DFT results

Task: estimate the HSE06@PBE result for trigonal CdZn2S3 (space group P3m1) (uniaxial [11-20] strain of +1.5%).
Answer: computed E_g 2.34 eV

Q: What does DFT-PBEsol give for beta-Ge3N4 (space group P63/m)?
A: The computed E_g is 1.84 eV.

Q: What does GLLB-SC give for 2H-molybdenum ditelluride (space group P6_3/mmc) (ε = +1.5% along [11-20], all other strain components zero)?
A: The computed E_g is 1.21 eV.
In experiments on unstrained MoTe2 (2H, P63/mmc), the band gap is 0.88 eV (300 K, infrared measurement at ambient conditions).

Task: estimate the DFT-PBEsol result for tetragonal erbium niobate (space group I-4m2) ((001) plane strained biaxially by +2%).
Answer: computed E_g 0.00 eV

Task: estimate the optB88-vdW result for monoclinic SrPbHfTiO6 (space group Pm) (at 6 GPa).
Answer: computed E_g 2.25 eV

Task: estimate the HSE06+D3(BJ) result for trigonal CdZnO2 (space group P3m1).
Answer: computed E_g 1.47 eV

Q: What does DFT-HSE06 give for trigonal InGa3Te2Se2 (space group P3m1) (at 4 GPa)?
A: The computed E_g is 0.81 eV.

Q: What does DFT-HSE06 give for rhombohedral InGa2AlSb4 (space group R3m) (uniaxial [0001] strain of +3%)?
A: The computed E_g is 0.38 eV.

Task: estimate the HSE06@PBE result for tetragonal Y2NClI2 (space group P-4m2).
Answer: computed E_g 1.59 eV

Q: What does HSE06+D4 give for rhombohedral CuAlSSe (space group R3m)?
A: The computed E_g is 1.17 eV.

Task: estimate the DFT-r2SCAN result for trigonal Sc2AlN3 (space group P-3m1) (P3m1 atomic arrangement with 33% mixed pairs).
Answer: computed E_g 0.69 eV

Q: What does DFT-r2SCAN give for orthorhombic ZrTa3C4 (space group Pmmm)?
A: The computed E_g is 0.00 eV.

Q: What does HSEsol give for hexagonal MoSSe (space group P-6m2) (ε = -1.5% along [11-20], all other strain components zero)?
A: The computed E_g is 1.23 eV.
Measurements on MoSSe (P3m1) find an optical gap of 1.78 eV (film, 1 layer, 0 K, photoluminescence of the neutral exciton).

Task: estimate the mBJ result for orthorhombic MgZn2O3 (space group Imm2).
Answer: computed E_g 3.28 eV
Experiment gives MgZn2O3 (alloy, P63mc) a band gap of 3.99 eV (film, optical transmission).

Task: estimate the WC result for MgHgZn2S4 (space group P3m1) (P3m1 order with 20% unlike pairs).
Answer: computed E_g 0.92 eV

Q: What does DFT-r2SCAN give for Ba2VCrO6 (space group P4/mmm)?
A: The computed E_g is 0.00 eV.

Task: estimate the DFT-r2SCAN result for PtNiCu2Al4 (space group Pmm2) (+4.5% shear strain between [001] and [010]).
Answer: computed E_g 0.00 eV

Q: What does DFT (LDA) give for trigonal tellurium (space group P3_121) (uniaxial [11-20] strain of -1%)?
A: The computed E_g is 0.00 eV.
Experiment gives unstrained Te (P3121) a band gap of 0.33 eV.

Q: What does GLLB-SC give for cubic cesium tin bromide (uniaxial [110] strain of +1%)?
A: The computed E_g is 1.41 eV.

Task: estimate the DFT (LDA) result for rhombohedral Hg2SbBr (space group R3m) (constrained to the Hg2AsBr lattice).
Answer: computed E_g 0.00 eV

Q: What does revTPSS give for trigonal ScInN2 (space group P3m1)?
A: The computed E_g is 1.25 eV.

Q: What does r2SCAN+D3(BJ) give for Li2CO3 (space group C2/c)?
A: The computed E_g is 5.55 eV.
When it is measured, the optical gap is 7.5 eV (roughly, between 7.1 and 7.6 eV by the onset's assumed shape, at 295 K, by reflection electron energy loss spectroscopy).

Q: What does HSE06@PBE give for rhombohedral Zr3Si3N8 (space group R3) ((0001) plane strained biaxially by -1.2%)?
A: The computed E_g is 3.86 eV.

Task: estimate the PBE+D3(BJ) result for alpha-cesium lead iodide (space group Pm-3m).
Answer: computed E_g 1.12 eV